Computed values

crystal	symmetry	case	experiment	method	remark	result
C10H6Te2	P-1	-3.6% (001) biaxial strain, out-of-plane dimension fixed	-	M06-HF	-	calculated smallest direct gap 7.886 eV
Fe2P-type palladium silicide	-	-	-	HSE06	-	density of states within about 0.2 eV of the Fermi level 0.151 states/eV per atom
C17H13F3O5S	P-1	at 1 GPa	-	rVV10	-	lowest optical phonon at the zone centre (negative if imaginary) 31.09 cm⁻¹
Ti2NbCu6Al3	P4/mmm	under biaxial strain of -1.5% in the (001) plane	-	GGA-PBEsol	-	lattice constant a 2.798 Å; lattice constant c 20.37 Å; density 6.775 g/cm³; mean distance to the nearest neighbour 2.564 Å; shortest distance from Ti to its first shell of neighbours 2.668 Å; longest distance from Ti to its first shell of neighbours 2.798 Å
B6PAs3Sb2	P3m1	-	-	GAM	-	mean electron effective mass 0.36 electron masses
AlAsSSe3	P1	-	-	QSGW	-	calculated band gap 2.87 eV
Cu2HgPbSeTe3	Cm	-	-	GGA-PBEsol	-	density of states within about 0.2 eV of the Fermi level 0.269 states/eV per atom
Y2NiZn3	Pmm2	-	-	GGA-PBEsol	-	density 6.401 g/cm³; mean distance to the nearest neighbour 2.612 Å; lattice constant a 3.542 Å; lattice constant b 4.263 Å; lattice constant c 7.435 Å; mean distance from the Y site to its 12 nearest neighbours 3.042 Å
C32H30O8S2	P-1	at 2 GPa	-	rev-vdW-DF2	-	calculated smallest direct gap 0.733 eV
MnO4	P2/m	ferromagnetic order	-	r2SCAN+D3(BJ)	-	density of states within about 0.4 eV of the Fermi level 0.115 states/eV per atom; spin polarisation near the Fermi level 99.18 %; largest spin moment on one atom 2.664 μB
CaC2 (calcium acetylide)	I4/mmm	under biaxial strain of -3.6% in the (110) plane	-	GW (G0W0 from PBE)	-	calculated band gap 2.69 eV
CsNaZn2P2	P4mm	-	-	GGA-PBEsol	-	lowest optical phonon at the zone centre (negative if imaginary) 64.25 cm⁻¹
Ni2Mo3O8	P63mc	+1% biaxial strain in the (0001) plane	unstrained Ni2Mo3O8 (hexagonal, polar honeycomb M2Mo3O8 type, P63mc): ordered moment 1.47 μB (single crystal, for Ni, 2 K, single-crystal neutron diffraction)	r²SCAN	doubtful: this method may have relaxed the cell to another structure than the given one	density of states within about 0.4 eV of the Fermi level 0.278 states/eV per atom; spin polarisation near the Fermi level -59.53 %; largest spin moment on one atom 1.648 μB; energy relative to the unstrained cell 2.549 meV/atom; mean in-plane stress, positive in tension 3.700 GPa
C5FeO5	C2/c	-	-	r2SCAN+D3(BJ)	doubtful	shortest distance from O to its first shell of neighbours 1.140 Å
SiCl3At	Pmn21	-	-	rev-vdW-DF2	doubtful	hole mass (harmonic mean over directions) 5.492 m_e
Al4SnSb2Se	I-42m	-	-	SCAN+rVV10	doubtful: it includes the strain energy of another functional's geometry	formation energy -0.23 eV per atom
W2O5 (ditungsten pentoxide)	C2/c	-	-	GGA-PBEsol	-	volume 11.8 Å³ per atom
Ag2TiSe3	Cmc21	using the Ag2SnSe3 cell parameters	-	GGA-PBEsol	-	mean distance to the nearest neighbour 2.489 Å; mean distance from the Ti site to its 4 nearest neighbours 2.441 Å
NpSbTe	P4/nmm	-	-	PET-OMat-S (machine-learned potential)	-	formation energy -0.60 eV per atom
Ba3Mg2Cu2Bi4	P-3m1	under biaxial strain of -1% in the (0001) plane	-	GGA-PBEsol	-	energy relative to the unstrained cell 1.948 meV/atom; mean in-plane stress, positive in tension -0.941 GPa
La4GePTe2	Imma	Imma configuration, 62% heteroatomic pairs	-	SOGGA	doubtful: it includes the strain energy of another functional's geometry	energy relative to the P2/m order 21.55 meV/atom
Cu2ZnSnS4	Fmm2	-	-	GW (G0W0 from HSE06)	-	calculated smallest direct gap 1.024 eV
AgCo4Ni3	P3m1	-	-	r²SCAN	-	net magnetic moment 1.16 μB per atom
Co3GeTe4	I-42m	-	-	PET-OMat-S (machine-learned potential)	-	lowest optical phonon at the zone centre (negative if imaginary) 30.15 cm⁻¹
CuZrF6 (copper(II) hexafluorozirconate)	P-1	-	-	PBEsol+DMFT	-	largest lasting moment of a d shell in the paramagnet 0.966 μB; largest instantaneous moment of a d shell 0.986 μB
Nb2NiAl3	P63/mmc	under biaxial strain of +2.4% in the (10-10) plane	-	MACE-MPA-0 (machine-learned potential)	-	energy relative to the unstrained cell 16.39 meV/atom; mean in-plane stress, positive in tension 6.898 GPa
Pt2Cu7	Immm	-	-	GGA-PBEsol	-	bulk modulus 190 GPa
TiV4W	F-43m	-	-	HSEsol	-	density of states within about 0.2 eV of the Fermi level 1.233 states/eV per atom
Mg7Se5Te2	R3m	+2% uniaxial strain parallel to [11-20]	-	SCAN	-	mean electron effective mass 0.21 electron masses
Sr3Ca5Ni2S12	R32	-	-	r²SCAN	-	lattice constant a 11.15 Å; lattice constant c 13.50 Å; density 3.308 g/cm³; mean distance to the nearest neighbour 2.549 Å; shortest distance from Ca to its first shell of neighbours 2.752 Å; longest distance from Ca to its first shell of neighbours 3.594 Å
Au3SiTe4	I-42m	-	-	PBEsol+D3(BJ)	doubtful: it includes the strain energy of another functional's geometry	formation energy 0.15 eV per atom
In2SnGeSe4	P2/m	-	-	r²SCAN	-	volume 25.0 Å³ per atom